Calculations on Ti2Si3C5 (space group R3m) with PET-MAD-S 1.6 (machine-learned potential) yield a volume per atom of 11 Å3/atom.
With r²SCAN, we obtain for MgTiS3 (space group P1) (+1.5% shear strain between [100] and [010]) a ΔE vs. the undeformed cell of 0.422 meV/atom and a tangential stress of 0.431 GPa.
With r2SCAN+rVV10, we obtain for rhombohedral chromium trichloride (uniaxially strained by -0.75% along [11-20]) an average Poisson strain of 0.161 %.
With GGA-PBEsol, we obtain for MnAlF5 (space group Cmcm) (no spin) a volume per atom of 11 Å3/atom. Experiment gives MnAlF5 (Cmcm) a volume of 12.03 Å³/atom (diffraction).
With rVV10, we obtain for trigonal MoWTaS<sub>6</sub> (space group P3m1) an enthalpy of formation of -1.0 eV atom⁻¹.
Calculations on orthorhombic CdCsI<sub>2</sub>Br (space group Pmmm) (uniaxially strained by +2.4% along [010]) with GGA-PBEsol yield an a-axis lattice constant of 4.317 Å, a b-axis length of 5.592 Å, a cell parameter along the c axis of 7.893 Å, a calculated density of 5.047 g/cm^3, a mean NN distance of 3.096 Å and a smallest first-neighbour distance of cesium of 3.946 Å.
Calculations on cubic Al<sub>4</sub>N<sub>3</sub>P (space group P-43m) with PET-OMAD-S (machine-learned potential) (remark: without LO-TO splitting) yield a top zone-centre optical mode of 568 cm-1.
With GGA-PBE, we obtain for mu-Fe<sub>6</sub>Ta<sub>7</sub> (moments aligned ferromagnetically) a volume per atom of 15 Å3/atom.
With GGA-PBEsol, we obtain for orthorhombic NbTa<sub>3</sub>O<sub>10</sub> (space group Amm2) (uniaxially strained by +1.5% along [100], zero transverse strain) a ΔE vs. the undeformed cell of 2.759 meV/atom and a uniaxial stress σ (positive in tension) of 3.405 GPa.
Calculations on orthorhombic Ta<sub>3</sub>NbGe<sub>4</sub> (space group Pmmm) (in the NbTa<sub>3</sub>Si<sub>4</sub> lattice) with GGA-PBE yield a mean NN distance of 2.595 Å and an average distance from the Ge site to its 4 nearest neighbors of 2.596 Å.
With DFT-LDA, we obtain for trigonal InScYN<sub>3</sub> (space group P3m1) (uniaxially strained by -1% along [0001]) a m<sub>e</sub>* of 0.47 mₑ.
With GGA-PBE, we obtain for orthorhombic Al<sub>7</sub>Fe<sub>4</sub>Y<sub>3</sub> (space group Immm) an a-axis lattice constant of 4.095 Å, a b-axis length of 9.483 Å and a cell parameter along the c axis of 12.31 Å.
With GGA-PBEsol, we obtain for a 2D slab of Ga<sub>2</sub>SeS (isotropic in-plane strain of +1.5%) (remark: without LO-TO splitting) a top zone-centre optical mode of 336 cm-1.
With PET-OMAD-S (machine-learned potential), we obtain for a sheet of Pt3S3Te2Se (-1% biaxial strain in its plane) a ΔE vs. the undeformed cell of 1.732 meV/atom and an avg. in-plane σ<sub>2D</sub> (tension > 0) of -0.708 N/m.
Calculations on 1T-tungsten telluride (space group P-3m1) with MACE-MPA-0 (machine-learned potential) (remark: doubtful: it includes the strain energy of another functional's geometry) yield an enthalpy of formation of 0.1 eV atom⁻¹. When WTe2 (Pmn21) is measured, the formation enthalpy is -38 kJ/mol (single crystal, 298.15 K, fluorine combustion calorimetry).
With PW91, we obtain for monoclinic ZrTi<sub>2</sub>VN<sub>4</sub> (space group P2/m) a net magnetic moment μ of 0.1 μB/atom.
Calculations on NaCoO2 (space group C2/m) (on the lattice of NaFeO2) with GGA-PBE yield a calculated band-gap energy of 0.6 eV.
With SevenNet-0 (machine-learned potential), we obtain for Cs2LiAsBr6 (space group P4/mmm) a bulk modulus B<sub>0</sub> of 17 GPa.
Calculations on nickeline (NiAs) (space group P63/mmc) with DFT-LDA yield a volume per atom of 14 Å3/atom. Measurements on it find a volume of 14.07 Å³/atom (diffraction).
With GGA-PBEsol, we obtain for tetragonal Ga<sub>2</sub>S<sub>2</sub>Te (space group I4/mmm) an enthalpy of formation of -0.1 eV atom⁻¹.
Calculations on zinc-blende CdTe (space group F-43m) with Stillinger-Weber (force field) yield a volume per atom of 34 Å3/atom. When CdTe (F-43m) is measured, the volume is 34.01 Å³/atom (diffraction).
With GGA-PBEsol, we obtain for ScV2N2Br (space group P-6m2) (+4.5% uniaxial strain along [1-100]) an electronic DOS in a window of about ±0.2 eV centered on the Fermi energy of 0.756 states/eV per atom, a ΔE vs. the undeformed cell of 19.03 meV/atom and a uniaxial stress σ (positive in tension) of 10.34 GPa.
Calculations on orthorhombic WGeSi (space group Cmcm) ((010) biaxial strain, ε = +2%) with GGA-PBE (remark: doubtful) yield an electronic DOS in a window of about ±0.2 eV centered on the Fermi energy of 0.166 states/eV per atom.
With GGA-PBEsol, we obtain for B1 indium(III) nitride an a-axis lattice constant of 4.650 Å, a calculated density of 8.510 g/cm^3 and a mean NN distance of 2.325 Å. In the lab, InN (wurtzite, P63mc) shows a density of 6.88 g/cm³ (300 K).